Computed values

ZrRuCoSi2 (I-4m2) by r²SCAN (remark: doubtful: the average over energy may be far from the value at the Fermi level itself, and can even change the other way) → DOS within ~0.2 eV of EF 0.433 states/eV per atom
LuHg (Pm-3m), on the lattice of LuAu by GGA-PBEsol → DOS within ~0.2 eV of EF 0.769 states/eV per atom, average Fermi velocity 4.688 10⁵ m/s
fluorite-type AuIn2 by LDA → DOS within ~0.2 eV of EF 0.340 states/eV per atom, average Fermi velocity 11.61 10⁵ m/s
rock-salt NbC (Fm-3m), at 7.5 GPa by GGA-PBEsol → DOS within ~0.2 eV of EF 0.352 states/eV per atom, average Fermi velocity 8.318 10⁵ m/s, direction-averaged Drude plasma frequency 7.706 eV, orientation-averaged ρλ product 6.961 10⁻¹⁶ Ω m²
face-centered cubic iridium, ε_biax = +1.5% in the (001) plane by GGA-PBEsol → DOS within ~0.2 eV of EF 0.922 states/eV per atom, average Fermi velocity 7.846 10⁵ m/s, direction-averaged Drude plasma frequency 10.55 eV, intraband plasma frequency ωp (E ∥ ab) 10.61 eV, intraband plasma energy for polarisation parallel to the c axis 10.45 eV, orientation-averaged ρλ product 3.711 10⁻¹⁶ Ω m²; vs measured: Ir (Fm-3m): product of resistivity and mean free path = 3.8 10⁻¹⁶ Ω m² (film, 295 K, by Fuchs' model, Fuchs-Sondheimer fit of resistivity against thickness)
TiZr2N3 (I4/mmm) by LDA → DOS within ~0.2 eV of EF 0.364 states/eV per atom
CoTe (cobalt(II) telluride) (P6_3/mmc), using the RhTe cell parameters by GGA-PBE → DOS within ~0.2 eV of EF 1.220 states/eV per atom, average Fermi velocity 2.680 10⁵ m/s, spin polarization near the Fermi level -47.85 %, maximum spin magnetic moment on a single atom 1.177 μ_B
BaAu2 (P6/mmm), ε_biax = +0.5% in the (10-10) plane by LDA → DOS within ~0.2 eV of EF 0.336 states/eV per atom, average Fermi velocity 6.078 10⁵ m/s
hcp Mg (P63/mmc), +1.5% biaxial strain in the (0001) plane by GGA-PBE → DOS within ~0.2 eV of EF 0.438 states/eV per atom, average Fermi velocity 9.270 10⁵ m/s, direction-averaged Drude plasma frequency 7.645 eV, intraband plasma frequency ωp (E ∥ ab) 7.514 eV, intraband plasma energy for polarisation parallel to the c axis 7.901 eV, orientation-averaged ρλ product 9.608 10⁻¹⁶ Ω m²
Zr2HfC (P6_3/mmc), using the Zr2RuC cell parameters by RPBE → DOS within ~0.2 eV of EF 0.382 states/eV per atom
ZrNb2C (P6_3/mmc) by GGA-PBEsol → DOS within ~0.2 eV of EF 1.010 states/eV per atom
CoPtNiAl3 (P4mm) by LDA → DOS within ~0.2 eV of EF 0.498 states/eV per atom
gamma-TiCu, P = 4.5 GPa by LDA → DOS within ~0.2 eV of EF 0.583 states/eV per atom, average Fermi velocity 3.948 10⁵ m/s
rocksalt yttrium arsenide, ε_biax = -3% in the (001) plane by GGA-PBE → DOS within ~0.2 eV of EF 0.114 states/eV per atom, strain energy per atom 30.68 meV per atom, average in-plane stress (tensile positive) -7.136 GPa
CoCuGa2 (Fm-3m), on the lattice of CoCuAl2 by PW91 → DOS within ~0.2 eV of EF 0.503 states/eV per atom, average Fermi velocity 5.860 10⁵ m/s, maximum spin magnetic moment on a single atom 0.000 μ_B
γ′-TaCo3, -1% axial strain in the [001] direction by LDA → DOS within ~0.2 eV of EF 1.011 states/eV per atom, average Fermi velocity 2.565 10⁵ m/s
Ti2TaWN2 (P4mm) by r2SCAN+SOC → DOS within ~0.2 eV of EF 0.792 states/eV per atom
TiTc (Pm-3m) by r²SCAN → DOS within ~0.2 eV of EF 0.806 states/eV per atom, average Fermi velocity 6.052 10⁵ m/s
NiCu2Al (F-43m) by LDA → DOS within ~0.2 eV of EF 0.377 states/eV per atom, average Fermi velocity 8.496 10⁵ m/s
Pt2In3 (P-3m1) by GGA-PBE → DOS within ~0.2 eV of EF 0.229 states/eV per atom
TiTaGe2 (Pmmm) by GGA-PBEsol → DOS within ~0.2 eV of EF 0.705 states/eV per atom, average Fermi velocity 3.948 10⁵ m/s, direction-averaged Drude plasma frequency 5.554 eV, orientation-averaged ρλ product 9.275 10⁻¹⁶ Ω m²
WRuN (P4/nmm), using the TaRuN cell parameters by LDA → DOS within ~0.2 eV of EF 0.745 states/eV per atom
TaAl (P-3m1) by r²SCAN → DOS within ~0.2 eV of EF 0.558 states/eV per atom, average Fermi velocity 4.520 10⁵ m/s
ordered Hf0.25Zr0.25Ti0.5N (P4mm) by r²SCAN → DOS within ~0.2 eV of EF 0.390 states/eV per atom
RuCuAl2 (P4/mmm) by LDA → DOS within ~0.2 eV of EF 0.296 states/eV per atom, average Fermi velocity 6.668 10⁵ m/s
diamond-cubic Ge (Fd-3m), -1.5% biaxial strain in the (001) plane by PW91 → DOS within ~0.2 eV of EF 0.023 states/eV per atom, strain energy per atom 4.112 meV per atom, average in-plane stress (tensile positive) -1.850 GPa
face-centered cubic metallic lithium by optB86b-vdW → DOS within ~0.2 eV of EF 0.498 states/eV per atom, average Fermi velocity 7.980 10⁵ m/s, direction-averaged Drude plasma frequency 6.618 eV, orientation-averaged ρλ product 9.481 10⁻¹⁶ Ω m²; vs measured: Li (Im-3m): plasma energy = 6.4 eV (by fitting optical data)
CaF2-type nickel disilicide by GGA-PBE → DOS within ~0.2 eV of EF 0.304 states/eV per atom, average Fermi velocity 6.816 10⁵ m/s
AlCu (R-3m) by AM05 → DOS within ~0.2 eV of EF 0.302 states/eV per atom, average Fermi velocity 9.512 10⁵ m/s, direction-averaged Drude plasma frequency 8.214 eV, intraband plasma frequency ωp (E ∥ ab) 8.576 eV, intraband plasma energy for polarisation parallel to the c axis 7.438 eV, orientation-averaged ρλ product 7.753 10⁻¹⁶ Ω m²
LaZn (Pm-3m) by revPBE → DOS within ~0.2 eV of EF 1.047 states/eV per atom, average Fermi velocity 3.992 10⁵ m/s
CaNiF3 (Pm-3m) by r²SCAN → DOS within ~0.2 eV of EF 0.511 states/eV per atom, spin polarization near the Fermi level -69.82 %, maximum spin magnetic moment on a single atom 1.244 μ_B
bcc barium metal, P = 1.5 GPa by revPBE → DOS within ~0.2 eV of EF 1.218 states/eV per atom, average Fermi velocity 4.091 10⁵ m/s, direction-averaged Drude plasma frequency 3.110 eV, orientation-averaged ρλ product 22.08 10⁻¹⁶ Ω m²